DFT-r2SCAN gives Se3 Sn1 Te1 Zn3 [R3m] a volume per atom of 27.4 A^3/atom. MACE-MPA-0 (machine-learned potential) gives Lu2AlNbO7 [Cm] (+1.6% biaxial strain in the (001) plane) a volume per atom of 14.6 A^3/atom. DFT-r2SCAN gives Ag3 Al2 In1 Se6 [I4̄] a volume per atom of 25.7 A^3/atom. DFT-PBEsol predicts that Be1 Mn3 Te4 [P4̄m2] (+0.75% uniaxial strain along [110]) has a volume per atom of 27.5 A^3/atom. DFT-r2SCAN predicts that MAX-phase V₂GaC (-2.4% biaxial strain in the (10-10) plane) has a volume per atom of 11.4 A^3/atom. When C5FeO5 (C2/c) is measured, the volume is 16.01 Å³/atom (diffraction). PET-MAD-S 1.6+D3(BJ) (machine-learned potential) gives C5FeO5 [C2/c] a volume per atom of 15.0 A^3/atom. In experiments on Cs1 Te5 U1 Zr1 (Pmma), the volume is 34.21 Å³/atom (153 K, diffraction). DFT-PBEsol predicts that Cs1 Te5 U1 Zr1 [Pmma] has a volume per atom of 33.1 A^3/atom. DFT-r2SCAN gives Cd1 Hg2 Te4 Zn1 [I4̄] a volume per atom of 33.6 A^3/atom. DFT-PBEsol gives Ti4CoNi3 [Cm] (Cm order with 50% unlike pairs) a volume per atom of 13.1 A^3/atom. SevenNet-0 (machine-learned potential) gives CoPt4Ni3Si4 [Pm] (-3% biaxial strain in the (001) plane) a volume per atom of 12.8 A^3/atom. DFT-PBEsol predicts that Ge2 O7 Sr3 [I4/mmm] (+3% uniaxial strain along [110]) has a volume per atom of 12.4 A^3/atom. DFT-HSE06 predicts that Cd2 Mg1 Pd5 [I4/mmm] has a volume per atom of 16.2 A^3/atom. Experimentally, C14H8S6 (P21/c) at ambient pressure has a volume of 13.42 Å³/atom (298 K, diffraction). PET-OMat-S+D3(BJ) (machine-learned potential) predicts that C₁₄H₈S₆ [P2₁/c] (at 1 GPa) has a volume per atom of 12.1 A^3/atom. SevenNet-l3i5 (machine-learned potential) gives Al3 Cu2 Pt1 [P4/mmm] a volume per atom of 13.7 A^3/atom. DFT-HSE06 predicts that As1 Ge1 La4 Te2 [P2/m] (-0.5% biaxial strain in the (010) plane) has a volume per atom of 31.8 A^3/atom. Measurements on Fe3Ga (Pm-3m) find a volume of 12.45 Å³/atom (diffraction). DFT-PBEsol predicts that L12 Fe₃Ga has a volume per atom of 11.6 A^3/atom.